{"formula": "LiTbCu2P2", "sg": "P-3m1", "xc": "r2SCAN", "remark": "4f levels left out", "calculated band-gap energy [eV]": 0.00}
{"formula": "Li3BO3", "sg": "P-1", "experiment": "Li3BO3 (P21/c): volume 8.74 Å³/atom (diffraction)", "xc": "a learned potential, on a structure that the potential relaxed and DFT didn't", "MLIP-relaxed volume (no DFT relaxation) [Å^3/atom]": 9.15, "formation energy from a machine-learning potential on its own relaxed structure without DFT relaxation [eV/atom]": -2.511, "energy relative to competing phases from a machine-learning potential, on a geometry optimized with the potential but not with DFT [meV per atom]": 28}
{"formula": "MgB2O4", "sg": "P21/c", "xc": "PBE0", "calculated band-gap energy [eV]": 7.85}
{"formula": "Cs2Se", "sg": "Fm-3m", "xc": "HSE06", "calculated band-gap energy [eV]": 2.68}
{"formula": "KTaF6", "sg": "Fm-3m", "xc": "DD-r²SCANH with spin-orbit coupling", "calculated band-gap energy [eV]": 13.81}
{"formula": "infinite-layer SrCuO2", "sg": "P4/mmm", "experiment": "SrCuO2 (Cmcm): band gap 1.42 eV (single crystal, 300 K, polarized absorption), density 5.32 g/cm³ (single crystal, X-ray density)", "xc": "HSE06", "calculated minimum direct energy gap [eV]": 2.74, "ρ [g/cm³]": 5.75}
{"formula": "CsRbPtP2", "sg": "Cmcm", "xc": "r2SCAN", "volume [Å^3/atom]": 31.1}
{"formula": "NaTaN2", "sg": "R-3m", "xc": "HSE06 with spin-orbit coupling", "calculated band-gap energy [eV]": 2.20}
{"formula": "ReTeS", "sg": "F-43m", "experiment": "volume 21.11 Å³/atom (296 K, diffraction)", "xc": "vdW-DF3-opt2", "volume [Å^3/atom]": 21.4}
{"formula": "Zr3TiO8", "sg": "I-42m", "xc": "r2SCAN", "volume [Å^3/atom]": 11.1}
{"formula": "Au3Zn", "sg": "P4/mbm", "experiment": "Au3Zn (Cmce): volume 16.26 Å³/atom (diffraction)", "xc": "r2SCAN", "volume [Å^3/atom]": 16.7}
{"formula": "Na4SiSe4", "sg": "P-43n", "xc": "r²SCANh", "calculated band-gap energy [eV]": 3.69}
{"formula": "NaBiF4", "sg": "P-6", "xc": "r2SCAN", "ρ [g/cm³]": 6.51, "energy relative to competing phases [meV per atom]": 14, "cohesive energy (E_coh) [eV/atom]": 3.90}
{"formula": "SnF4", "sg": "Ccce", "experiment": "SnF4 (I4/mmm): formation enthalpy -1188 kJ/mol (298.15 K)", "xc": "r²SCAN+rVV10", "formation energy [eV/atom]": -2.62}
{"formula": "NaCrPO4", "sg": "Fdd2", "xc": "r²SCAN+U", "formation energy [eV/atom]": -2.38}
{"formula": "CuNb4N5", "sg": "P-6m2", "xc": "r2SCAN", "formation energy [eV/atom]": -0.94}